Simulation summary

Calculations on MgLaY (I4mm) with r2SCAN yield a cell volume per atom of 31 Å³/atom. With MACE-MPA-0 (machine-learned potential), we obtain for RuNb2 (No. 123) a cell volume per atom of 17 Å³/atom. With HSE06, we obtain for Bi3Pd2Fe2Zr4Sb (No. 5) a cell volume per atom of 21 Å³/atom. With r2SCAN, we obtain for cubic BP (uniaxially strained by -1.2% along [001]) a cell volume per atom of 12 Å³/atom. Experimentally, unstrained BP (F-43m) has a volume of 11.77 Å³/atom (diffraction).